Crystal	Space group	Case	experimental value	Method	Remark	Heat of formation [eV atom⁻¹]
Sn<sub>4</sub>Pd	Ccce	-	formation enthalpy = -135 kJ/mol, or -0.2798 eV/atom	PET-OMAD-S (machine-learned potential)	-	-0.29
1T-vanadium ditelluride	P-3m1	atomically thin sheet, 1L nanosheet	-	optB86b-vdW	doubtful: it includes the strain energy of another functional's geometry	-0.20
NbW3O8	C222	-	-	DFT-LDA	-	-2.40
HfTiSi2	Pmn21	-	-	DFT-LDA	doubtful: it includes the strain energy of another functional's geometry	-0.87
W4Sn3MoS16	P-6m2	-	-	DFT-LDA	doubtful: it includes the strain energy of another functional's geometry	-0.65
Al<sub>2</sub>GaInO<sub>6</sub>	R32	-	-	DFT (PBE)	-	-2.27
BiSbTe<sub>3</sub>	P2<sub>1</sub>/m	atomically thin sheet, 1L nanosheet	-	PBE+D3(BJ)	-	-0.09
CrCsAs<sub>2</sub>Te<sub>7</sub>	C2	-	-	MACE-MPA-0 (machine-learned potential)	-	-0.16